Simulation summary

At the HSE12s level, CrMo4W4 [Fmmm] shows a DOS within ~0.2 eV of EF of 0.436 states/eV per atom.
According to DFT-r2SCAN, yttrium-site zirconium (Zr_Y) in TlYSeTe [R3m] (1 in 7) has a calculated largest energy gap near the Fermi level of 0.637 eV and a calculated highest occupied to lowest unoccupied eigenvalue gap of 0.122 eV.
At the r²SCAN+rVV10 level, Ni7Ti5(10-10) [P-3m1] (12.4 Å film) shows a WF of 4.2 eV.
Experimentally, Co4YMg (F-43m) has an ordered moment of 1 μB (for Co, spontaneous magnetization per Co atom). According to WC, Co4YMg [F-43m] has a DOS within ~0.4 eV of EF of 1.171 states/eV per atom, a DOS spin polarization near EF of -61.11 % and a max. atomic spin moment ms of 1.333 Bohr magnetons.
According to DFT-PBEsol, Zn4Pt5Mg [P4/mmm] has a bulk modulus K of 188 GPa.
According to DFT-PBEsol, the (010) surface of Li2UBr6 [C2/m] (11.7 Å film) has an avg. NN distance rNN of 2.603 Å, an extent of the slab's atomic coordinates along the surface normal of 9.882 Å and a smallest interatomic separation of 2.542 Å.
According to PET-MAD-S 1.6 (machine-learned potential), sulfur-site selenium (Se_S) in Sc4SbS2 [P21/m] (1 in 8) has a substitution energy of 0.8 eV.
According to DFT-r2SCAN, Ni3RuSiGe [Pm] has a ΔEf of -0.4 eV/atom.
At the rev-vdW-DF2 level, P substituting for As in Ni7GaAs2 [I4/mmm] (1 in 10) (remark: doubtful: it includes the strain energy of another functional's geometry) shows a substitution energy of -0.9 eV.
At the HISS level, InCd2NaS4(100) [I-42m] (15.1 Å film) shows a calculated energy gap of 2.6 eV.
According to r²SCAN+SOC, lanthanum-site potassium (K_La) (9-fold site) in Pt2La2Ge3 [P21/m] (1 in 8) (remark: doubtful: it includes the strain energy of another functional's geometry) has a substitution energy of 2.5 eV.
At the DFT-r2SCAN level, AgRu5MoW [Amm2] shows a volume per atom of 14 Å^3/atom.
At the SCAN+rVV10 level, NbTlOBr4 [C2] shows a calculated energy gap of 1.3 eV.
According to optB88-vdW, a neutral native calcium interstitial (Ca_i) in Ir3Ca2O8 [R-3m] (26-atom cell) (remark: doubtful: the average over energy may be far from the value at the Fermi level itself, and can even change the other way) has a DOS within ~0.4 eV of EF of 0.396 states/eV per atom.
At the rVV10 level, Ta2PtTe5Se [Cm] shows a ΔEf of -0.3 eV/atom.
According to mTASK, CsCuF3 [I4/mcm] has a DOS within ~0.4 eV of EF of 0.209 states/eV per atom.